Task: estimate the DFT (r2SCAN) result for LiC2O2 (I-4).
Answer: formation energy per atom -1.06 eV per atom

Q: What does r²SCAN+rVV10 give for tetragonal TlAgSe (P4/nmm)?
A: The computed bandgap energy is 0.53 eV.

Task: estimate the DFT (PBEsol) result for orthorhombic TiAlSi (Cmcm).
Answer: fully quasi-harmonic average linear thermal expansivity at room temperature using the PBEsol functional 10.8 ×10⁻⁶ K⁻¹ and fraction of the positive thermal expansion canceled by negative-Grüneisen modes at room temperature (PBEsol) 0.0 %

Q: What does an optimally tuned hybrid (PBE-based) give for triclinic TiWSb2O8 (P1)?
A: The optimally tuned short-range exact-exchange fraction is 20.8 % and the Wannier spread Ω of the orbital used for tuning is 1.09 Å².

Q: What does r²SCAN+D4 give for monoclinic SO3ClF (P2_1)?
A: The total magnetic moment per atom is 0.00 μ_B/atom.

Task: estimate the hybrid DFT (HSE06) result for monoclinic RhTeCl (C2/m).
Answer: computed bandgap energy 1.68 eV
Experimentally, RhTeCl (C2/m) has a band gap of 0.7 eV (295 K, transmission EELS excitation onset).

Task: estimate the DFT (r2SCAN) result for hexagonal LaNi4Si (P-6m2).
Answer: formation energy per atom -0.44 eV per atom

Task: estimate the DFT (PBEsol) result for V3AlC (Pm-3m).
Answer: formation energy per atom -0.31 eV per atom

Task: estimate the r²SCAN+rVV10 result for rhombohedral KNaTl2Cl6 (R3) (remark: without LO-TO splitting).
Answer: top zone-centre optical mode 275 cm^-1

Task: estimate the DFT (r2SCAN) result for cubic MgRh2Ge (Fm-3m).
Answer: volume per atom 13.8 Å^3/atom

Task: estimate the DFT (r2SCAN) result for rhombohedral NiP2 (R-3).
Answer: formation energy per atom -0.16 eV per atom
Experiment gives NiP2 (C2/c) a formation enthalpy of -40 kcal/mol (298 K).

Q: What does DFT (r2SCAN) give for cubic Mg2RuAl (F-43m)?
A: The formation energy per atom is -0.17 eV per atom.